DFT results

formula & space group & system & functional & remark & result & measured \\
\hline
tetragonal cesium iridium oxide (Cs3IrO4) & No. 139 & point defect Rh_Ir, 1-in-4 replacement & HISS & - & calculated gap between the highest occupied and lowest unoccupied levels 1.674 eV; net magnetic moment of the simulation cell (spin only) 8 μ_B; largest atomic spin magnetic moment 0.873 μ_B & - \\
rhombohedral potassium indium chloride (K3InCl6) & No. 148 & point defect V_K^0 (site 2 of 2), periodic cell with 30 atoms & TASK & - & net magnetic moment of the simulation cell (spin only) 1 μ_B; largest atomic spin magnetic moment 0.120 μ_B & - \\
zinc-blende aluminum nitride & - & point defect Mo_Al, 1-in-16 replacement & DFT (LDA) & doubtful: it includes the strain energy of another functional's geometry & substitution energy 5.79 eV & - \\
4Hb-tantalum disulfide & No. 194 & point defect Gd_Ta (site 2 of 2), 6.25% Gd-doped & HSEsol & doubtful: the cells may be in different spin or electronic states, so their differences needn't come from the stated change & net magnetic moment of the simulation cell (spin only) 8.76 μ_B & - \\
monoclinic Mg2Ge2P3Sb & No. 5 & - & SevenNet-l3i5 (machine-learned potential) & - & Θ_D (elastic) 279.2 K & - \\
AcSbOSe2 & P4/nmm & sheet, 1 layer & HISS & - & electron affinity (EA) 4.92 eV & - \\
Sc2ZrNiCu2Ga3 & Amm2 & - & DFT (r2SCAN) & - & ρ_calc 6.696 g/cm^3; average nearest-neighbor distance 2.590 Å; unit cell dimension a 3.451 Å; lattice parameter b 12.03 Å; c lattice constant 6.883 Å; mean bond length at the Ga site for 12-fold coordination 2.844 Å & - \\
monoclinic Sr5Sn2 intermetallic & No. 15 & - & DFT (r2SCAN) & - & V/N 42.4 Å³ per atom & - \\
MoTe2 & P63mc & - & HISS & - & calculated smallest direct gap 1.469 eV & MoTe2 (P63/mmc): smallest direct gap = 1.03 eV (room-temperature photoluminescence) \\
monoclinic sodium titanium oxide (Na2TiO3) & No. 15 & - & SevenNet-0+D3(BJ) (machine-learned potential) & - & V/N 13.2 Å³ per atom & - \\
tetragonal niobium chromium silicide (Nb4CrSi3) & No. 140 & (101) face, 4.4 Å thin film & hybrid DFT (HSE06) & - & vacuum work function 4.17 eV & - \\
tetragonal MgCdHgZnS4 & No. 82 & - & hybrid DFT (HSE06) & - & harmonic average of the effective mass of holes over crystal directions 0.426 m₀; mixing energy relative to Mg2HgZnS4 and Cd2HgZnS4 in the I-42m structure 0.031 meV atom⁻¹ & - \\
RbGeO6I & P312 & - & DFT-PBEsol & - & calculated widest gap in the density of states around E_F 2.678 eV; calculated gap between the highest occupied and lowest unoccupied levels 2.678 eV & - \\
orthorhombic SrCaZnPAs & No. 36 & point defect In_Zn, 1-in-6 replacement & hybrid DFT (HSE06) & - & calculated widest gap in the density of states around E_F 1.245 eV; calculated gap between the highest occupied and lowest unoccupied levels 0.000 eV & - \\
cubic BaPbUCoO6 & No. 216 & - & CHGNet 0.3.0 (machine-learned potential) & - & V/N 14.6 Å³ per atom & - \\
Ni2SnAs & Pmmn & - & r²SCAN+rVV10 & - & V/N 15.2 Å³ per atom & - \\